Computed values

Rb<sub>2</sub>ZnGeTe<sub>4</sub> (space group C2) by r2SCAN -> net spin moment 0.00 Bohr magnetons per atom
Al<sub>3</sub>VO<sub>6</sub> (space group R3) by r²SCAN+U -> net spin moment 0.00 Bohr magnetons per atom
NiRuOF<sub>6</sub> (space group Cm) by r²SCAN+U (remark: the magnetic order is undecided) -> net spin moment 0.11 Bohr magnetons per atom
InPBr (space group P-3m1) by r²SCAN+rVV10 -> net spin moment 0.00 Bohr magnetons per atom
CsLi(BF<sub>4</sub>)<sub>2</sub> (space group R-3) by HSE06 -> net spin moment 0.00 Bohr magnetons per atom
Cs3Ca2Cl7 (space group I4/mmm) by r2SCAN -> net spin moment 0.00 Bohr magnetons per atom
MgNi<sub>2</sub>B<sub>2</sub> (space group Cmmm) by r2SCAN -> net spin moment 0.00 Bohr magnetons per atom
Li<sub>3</sub>MnFe<sub>4</sub>O<sub>8</sub> (space group P1) by r2SCAN (remark: the magnetic order is undecided) -> net spin moment 0.24 Bohr magnetons per atom
Zn<sub>4</sub>(ClO<sub>4</sub>)(NO<sub>3</sub>)<sub>7</sub> (space group P3) by r²SCAN+rVV10 -> net spin moment 0.00 Bohr magnetons per atom
CrWO<sub>4</sub> (space group C2/m) by r²SCAN+U -> net spin moment 0.00 Bohr magnetons per atom
LiFeF<sub>4</sub> (space group Cmmm) by HSE06 -> net spin moment 0.00 Bohr magnetons per atom
NaNbOBr4 (space group C2) by rev-vdW-DF2 -> net spin moment 0.00 Bohr magnetons per atom
Rb<sub>2</sub>LiTlF<sub>6</sub> (space group Fm-3m) by HSE06 -> net spin moment 0.00 Bohr magnetons per atom
YScAl<sub>2</sub>O<sub>6</sub> (space group C2/c) by PBE -> net spin moment 0.00 Bohr magnetons per atom
Lu<sub>4</sub>Sn<sub>3</sub>O<sub>12</sub> (space group P-1) by r2SCAN -> net spin moment 0.00 Bohr magnetons per atom
Li2CoS2 (space group I212121) by PBEsol -> net spin moment 0.00 Bohr magnetons per atom
Rb<sub>3</sub>SbS<sub>4</sub> (space group Cmc2<sub>1</sub>) by PBE -> net spin moment 0.00 Bohr magnetons per atom
Na<sub>13</sub>Zn<sub>4</sub>As<sub>3</sub> (space group P-6m2) by PBE -> net spin moment 0.00 Bohr magnetons per atom
Fe<sub>5</sub>Br<sub>2</sub>Cl<sub>10</sub> (space group P2/m) by r²SCAN+U+rVV10 (remark: the magnetic order is undecided) -> net spin moment 1.29 Bohr magnetons per atom
BiMnO<sub>3</sub> (space group Pna2<sub>1</sub>) by r2SCAN -> net spin moment 0.80 Bohr magnetons per atom; vs observed: BiMnO3 (monoclinic distorted perovskite, C2/c): saturation moment per atom = 0.784 μB (magnetization)
CuF<sub>2</sub> (space group Pna2<sub>1</sub>) by r²SCAN+rVV10 -> net spin moment 0.00 Bohr magnetons per atom
LaAsP<sub>4</sub> (space group P-1) by r2SCAN -> net spin moment 0.00 Bohr magnetons per atom
CuMnF<sub>4</sub> (space group Pmc2<sub>1</sub>) by r²SCAN+rVV10 -> net spin moment 0.00 Bohr magnetons per atom
K<sub>3</sub>CrO<sub>4</sub> (space group I-42m) by r²SCAN+U (remark: the magnetic order is undecided) -> net spin moment 0.00 Bohr magnetons per atom
NaCrSi<sub>2</sub>O<sub>6</sub> (space group C2/c) by PBE -> net spin moment 0.00 Bohr magnetons per atom
MnFe<sub>2</sub>O<sub>4</sub> (space group Imma) by r²SCAN+U -> net spin moment 0.71 Bohr magnetons per atom; vs observed: MnFe2O4 (Fd-3m): saturation moment per atom = 0.714 μB (extrapolated to 0 K)
LiCaAuSn (space group F-43m) by PBE -> net spin moment 0.00 Bohr magnetons per atom
SrPd<sub>2</sub>Ge<sub>2</sub> (space group I4/mmm) by PBE -> net spin moment 0.00 Bohr magnetons per atom
CsCrFeP<sub>2</sub> (space group I-4m2) by PBEsol (remark: the magnetic order is undecided) -> net spin moment 0.00 Bohr magnetons per atom
K<sub>2</sub>Mo<sub>3</sub>Se<sub>7</sub> (space group P321) by r2SCAN -> net spin moment 0.00 Bohr magnetons per atom
Li4GeO4 (space group Cmcm) by PBE -> net spin moment 0.00 Bohr magnetons per atom
Sm2Co15Ga2 (space group R-3m) by r2SCAN (remark: 4f moments left out) -> net spin moment 1.25 Bohr magnetons per atom